Q: What does DFT (PBEsol) give for trigonal Ba3HfSn2O9 (P-3m1, #164)?
A: The heat of formation is -2.68 eV per atom.

In experiments on HfSiO4 (I41/amd), the formation enthalpy is -2050 kJ/mol (powder, 298 K, drop solution calorimetry).
Q: What does DFT (r2SCAN) give for orthorhombic HfSiO4 (hafnium silicate) (Imm2, #44)?
A: The heat of formation is -3.30 eV per atom.

Task: estimate the DFT (PBEsol) result for orthorhombic TiSiO4 (titanium orthosilicate) (Ima2, #46).
Answer: heat of formation -2.94 eV per atom

Task: estimate the DFT (LDA) result for SiSBr2 (C2/m).
Answer: heat of formation -0.35 eV per atom